Mn2AlB2 MAB phase (Cmmm), -2% uniaxial strain along [100]; DFT-PBEsol; net magnetization 0.16 μ_B/atom
CrRbKH5 (Pmmm, no. 47); DFT-HSE06 (remark: not the ground state); net magnetization 0.38 μ_B/atom
cubic perovskite SrFeO3 (Pm-3m), +1.5% uniaxial strain along [001]; DFT-PBEsol; net magnetization 0.69 μ_B/atom [experiment: unstrained SrFeO3 (Pm-3m): saturation moment per atom = 0.7 μB (in a saturating field, 4 K, pulsed-field magnetization along [111])]
CsCl-type CoSi (Pm-3m, no. 221), -0.5% uniaxial strain parallel to [001]; DFT (LDA); net magnetization 0.24 μ_B/atom